Task: estimate the DFT (PBE) result for boron nitride (BN) in #216 (ε_biax = -4.5% in the (001) plane).
Answer: mean atomic volume 6 Å^3/atom
As measured, unstrained BN (F-43m) has a volume of 5.91 Å³/atom (diffraction).

Task: estimate the DFT (r2SCAN) result for GaAlN2 in #123 ([001] axis strained uniaxially by -1%).
Answer: mean atomic volume 9 Å^3/atom

Q: What does Stillinger-Weber (force field) give for zinc-blende CdSe in F-43m (at 4.5 GPa)?
A: The mean atomic volume is 26 Å^3/atom.
When CdSe (P63mc) at ambient pressure is measured, the volume is 28.05 Å³/atom (diffraction).

Task: estimate the PET-OMat-S (machine-learned potential) result for antifluorite sodium selenide in #225.
Answer: mean atomic volume 27 Å^3/atom
Experimentally, it has a volume of 26.31 Å³/atom (diffraction).

Task: estimate the DFT-LDA result for Li2O in Fm-3m.
Answer: mean atomic volume 8 Å^3/atom
As measured, it has a volume of 8.26 Å³/atom (diffraction).

Task: estimate the DFT (PBEsol) result for InGaBAs3 in #44.
Answer: mean atomic volume 21 Å^3/atom

Task: estimate the DFT (PBEsol) result for Ca2PI in #166.
Answer: mean atomic volume 29 Å^3/atom
Experiment gives it a volume of 29.75 Å³/atom (diffraction).

Task: estimate the MACE-MPA-0 (machine-learned potential) result for LiPt7 in #225.
Answer: mean atomic volume 15 Å^3/atom
In the lab, it shows a volume of 14.41 Å³/atom (diffraction).

Q: What does DFT (PBE) give for rhombohedral bismuth (under an applied pressure of 2 GPa)?
A: The mean atomic volume is 35 Å^3/atom.
As measured, Bi (R-3m) at ambient pressure has a volume of 35.07 Å³/atom (78 K, diffraction).

Q: What does PET-MAD-S 1.6 (machine-learned potential) give for magnesium germanium nitride (MgGeN2) in #160?
A: The mean atomic volume is 12 Å^3/atom.

Task: estimate the GFN1-xTB (tight binding) result for 2H-silicon carbide (under an applied pressure of 5 GPa).
Answer: mean atomic volume 11 Å^3/atom
Experiment gives SiC (P63mc) at ambient pressure a volume of 10.34 Å³/atom (diffraction).

Task: estimate the PET-OMAD-S (machine-learned potential) result for InGaP2 in P3m1 (+3.6% uniaxial strain along [0001]).
Answer: mean atomic volume 23 Å^3/atom